1. magnesium metasilicate ilmenite: r²SCAN elastic modulus C33 376.7 GPa, elastic modulus C44 108.8 GPa; vs lab value: C33 = 382 GPa (ilmenite, single crystal), C44 = 106 GPa (ilmenite, single crystal)
2. hexagonal cadmium(II) selenide: PBEsol elastic modulus C33 82.18 GPa, elastic modulus C44 12.70 GPa, Hill-averaged Poisson ratio 0.370, longitudinal sound velocity v_l (polycrystalline) 3.574 km s⁻¹, shear sound speed (polycrystalline) 1.623 km s⁻¹, Θ_D (elastic) 178.8 K; vs lab value: C33 = 83.55 GPa (hexagonal, single crystal, 298 K), C44 = 13 GPa (hexagonal, 298 K, ultrasound), Poisson's ratio = 0.37, longitudinal speed of sound = 3.86 km/s (300 K), transverse speed of sound = 1.54 km/s (300 K), Debye temperature = 182 K
3. rhombohedral AsScSeTe₂ (space group R3m): LDA elastic modulus C33 75.38 GPa, elastic modulus C44 40.57 GPa, Hill-averaged Poisson ratio 0.230
4. trigonal Cu₂GaScO₄ (space group P3̄m1): PBEsol elastic modulus C33 440.5 GPa, elastic modulus C44 22.88 GPa
5. trigonal ordered Cd₀.₅Zn₀.₅Te (space group P3m1): PBEsol elastic modulus C33 86.08 GPa, elastic modulus C44 14.10 GPa, Hill-averaged Poisson ratio 0.328, longitudinal sound velocity v_l (polycrystalline) 3.407 km s⁻¹, shear sound speed (polycrystalline) 1.723 km s⁻¹, Θ_D (elastic) 182.9 K
6. ZrO2 (space group P42/nmc): PBE elastic modulus C33 253.6 GPa, elastic modulus C44 13.65 GPa, Hill-averaged Poisson ratio 0.355, longitudinal sound velocity v_l (polycrystalline) 6.333 km s⁻¹, shear sound speed (polycrystalline) 3.005 km s⁻¹, Θ_D (elastic) 445.7 K; vs lab value: Poisson's ratio = 0.31 (tetragonal, TZP ceramic); ZrO2 (phase not stated): longitudinal speed of sound = 7020 m/s (ceramic, sample density 5.70 g/cm3), transverse speed of sound = 3660 m/s, or 3.66 km/s (ceramic, sample density 5.70 g/cm3)
7. tetragonal ScZnInC₂ (space group P4̄m2): PBE elastic modulus C33 195.5 GPa, elastic modulus C44 7.83 GPa, Hill-averaged Poisson ratio 0.347
8. trigonal SnHfS₂Se₂ (space group P3m1), with the lattice vectors of SnPtS₂Se₂: PBE+D3(BJ) elastic modulus C33 96.02 GPa, elastic modulus C44 24.06 GPa, Hill-averaged Poisson ratio 0.279